DFT-r2SCAN run on gallium mononitride, -2% biaxial strain in the (0001) plane finished: average volume per atom = 11.0 Å³/atom [lab value: unstrained GaN (P63mc): volume = 11.52 Å³/atom (diffraction)]
DFT-PBE run on Ru₂GeSi in P2₁, no. 4 finished: average volume per atom = 14.0 Å³/atom
MACE-MPA-0 (machine-learned potential) run on AgCuCoSn in F4̄3m, no. 216 finished: average volume per atom = 15.4 Å³/atom
DFT (LDA) run on FeNiBP in Pm, no. 6 finished: average volume per atom = 9.3 Å³/atom